Calculations on Mg₃₁CrO₃₂ (P4/mmm) with harmonic phonons (r2SCAN, with PBEsol+U's Born charges) yield a r2SCAN wavenumber of the lowest Γ-point optical phonon (negative when imaginary) of 162 cm-1, a frequency of the top phonon branch at Γ at the r2SCAN level, ignoring LO-TO splitting of 634 cm-1, a lowest phonon frequency at cell-doubling wave vectors from r2SCAN (negative values denote imaginary modes) of -17 cm-1 and a maximum phonon wavenumber at the r2SCAN level of 702 cm-1.
In the lab, Sr3B6O11F2 (P21) shows a volume of 11.08 Å³/atom (293 K, diffraction). Calculations on Sr₃B₆O₁₁F₂ (P2₁) with r²SCAN yield a mean atomic volume of 11.0 Å³ per atom.
With r²SCAN, we obtain for a (111) slab of Hf₂CoAs (P2₁/m) an E_vac − E_F of 4.03 eV.
With r²SCAN, we obtain for ordered Hf₀.₅Zr₀.₅C (P4/nmm) a bulk modulus of 238 GPa.
With HSE06, we obtain for CdAu₂SnTe₂Se₂ (C2) a computed E_g^dir of 1.88 eV.
Calculations on ZrFeP (Pnma) (no spin) with r²SCAN yield a ρ of 7.14 g/cc, a cohesion energy of 5.54 eV atom⁻¹ and a N(E_F) of 0.736 per eV per atom.
Measurements on ZnS (F-43m) find a Young's modulus of 73.8 GPa (multispectral grade, hot isostatically pressed). Measurements on ZnS (sphalerite, F-43m) find a shear modulus of 31.5 GPa (298 K, isotropic average). Calculations on 15R-ZnS (R3m) with r²SCAN yield a rigidity modulus of 35 GPa and a modulus of elasticity of 92 GPa.
With RPA, on RPBE's structures, we obtain for the (110) surface of Pd3InSb2 (Cmcm) a H adsorption energy (RPA) of -0.18 eV, a ΔE_ads of CO at the RPA level of -0.63 eV and a RPA adsorption energy of H relative to that of CO of 0.45 eV.
Calculations on Y6Bi17PtO36 (P1) with HSE06 yield a computed E_g^dir of 1.74 eV.
With r²SCAN, we obtain for MgHfN₂ (R-3m) (no spin) a ρ of 8.54 g/cc and a cohesion energy of 6.08 eV atom⁻¹.
Calculations on Si-site Sc (Sc_{Si}) in Ag₂CdSiSe₃S (Cm) with a hydrogen-like model (on r2SCAN+rVV10's band mass) (remark: a hydrogen-like estimate) yield an acceptor CTL w.r.t. VBM of 0.11 eV and a depth ΔE of the deepest defect level from the closer of E_c and E_v of 0.11 eV.
With HSE06, we obtain for La₂Si₃O₉ (P6₃/m) a computed E_g^dir of 6.31 eV and a computed band gap with SOC of 6.10 eV.